With PBEsol, we obtain for Li2MgY3S6 in C2/m a bulk modulus of 65 GPa.

Calculations on beta-Zn2V2O7 (-4.5% biaxial strain in the (001) plane) with LDA (VWN) yield a calculated band gap of 2.13 eV.

Calculations on Ti5MoSi2 in P-4m2 with r2SCAN yield a density of states within about 0.2 eV of the Fermi level of 1.264 states/eV per atom.

Calculations on ordered Ga0.5Al0.5As in C2/m with r2SCAN yield a volume of 23.4 Å³/atom.

Calculations on Cd2Sn2SSeTe2 in R3m with PBEsol yield a formation energy of -0.36 eV/atom.

Calculations on TaCoNi2Si5 in Imm2 with SOGGA11 yield a formation energy of -0.34 eV/atom.

With EV93, we obtain for TiRh4ZnCdAl in P4mm (+3% uniaxial strain along [001]) a density of states within about 0.4 eV of the Fermi level of 0.312 states/eV per atom.

Calculations on Sr2Bi2O2Se3 in C2/m with HSE06 yield a calculated band gap of 1.75 eV.

With HSE06, we obtain for YFe2S6 in P-31m a net magnetic moment of 0.11 μB/atom.

With HSE06, we obtain for Ru2Ir3Ag3 in Pmm2 a density of states within about 0.2 eV of the Fermi level of 0.912 states/eV per atom.

Calculations on Zr12In2BiSb in Fm-3 with PBEsol yield a density of states within about 0.4 eV of the Fermi level of 1.201 states/eV per atom.

Calculations on Bi3RuSc2O9 in P-3m1 (on the lattice of Bi3RuFe2O9) with HSE06 yield a net magnetic moment of 0.08 μB/atom.

Calculations on ZrPtSi in Pnma (+3.6% uniaxial strain along [100], other dimensions held) with r2SCAN yield a mean distance to the nearest neighbour of 2.590 Å, a shortest distance from Pt to its first shell of neighbours of 2.483 Å and a longest distance from Pt to its first shell of neighbours of 2.666 Å.

Calculations on LaAuSbBi in Pmm2 with r2SCAN (remark: doubtful) yield a density of states within about 0.2 eV of the Fermi level of 0.313 states/eV per atom.

Calculations on C4H4N8 in P21/c (at 1.5 GPa) with r2SCAN+D4 yield a volume of 9.4 Å³/atom. In experiments on C4H4N8 (P21/c) at ambient pressure, the volume is 10.39 Å³/atom (93 K, diffraction).

Calculations on FeCoPd6 in P4/mmm (-2.25% biaxial strain in the (001) plane) with HSE03 yield a calculated band gap of 0.00 eV.

Calculations on TiNiPt2AlGa in Pmm2 (Pmm2 order with 100% unlike pairs) with r2SCAN yield a density of states within about 0.4 eV of the Fermi level of 0.619 states/eV per atom and an energy relative to the Pmm2 order with 0% unlike pairs of -6.496 meV/atom.

Calculations on HfZr2Ru4Ge2Si2 in Immm with PBEsol yield a formation energy of -0.76 eV/atom.

Calculations on CrIrPd6 in P4/mmm with optB88-vdW (remark: doubtful) yield a density of states within about 0.2 eV of the Fermi level of 1.363 states/eV per atom, a spin polarisation near the Fermi level of 22.09 % and a largest spin moment on one atom of 2.957 μB.

With LDA, we obtain for Ti2MoGe6 in C222 (+1% biaxial strain in the (001) plane, other dimensions held) a calculated band gap of 0.00 eV.

With LDA, we obtain for CSe2 in P42/mnm (at 3 GPa) (remark: doubtful) a hole mass (harmonic mean over directions) of 0.487 m_e.

With PBEsol+SOC, we obtain for EuPt in Cmcm (remark: doubtful: the average over energy may be far from the value at the Fermi level itself, and can even change the other way) a density of states within about 0.2 eV of the Fermi level of 3.345 states/eV per atom.

With r2SCAN, we obtain for Sn3Ge3Se5Te in P4mm a volume of 26.2 Å³/atom.

Calculations on LuCuNiGe2 in I-4m2 with MACE-MPA-0 (machine-learned potential) yield a shear modulus (Hill average) of 45.98 GPa, a Young's modulus (Hill average) of 122.4 GPa, an elastic constant C11 of 169.5 GPa, an elastic constant C12 of 84.20 GPa, an elastic constant C13 of 99.31 GPa and an elastic constant C33 of 187.9 GPa.